DFT results

Compound  Symmetry  Functional  V/N [Å3/atom]  measured
europium disilicide  P4₁32  PBEsol  21  EuSi2 (P6/mmm): volume 21.24 Å³/atom (diffraction)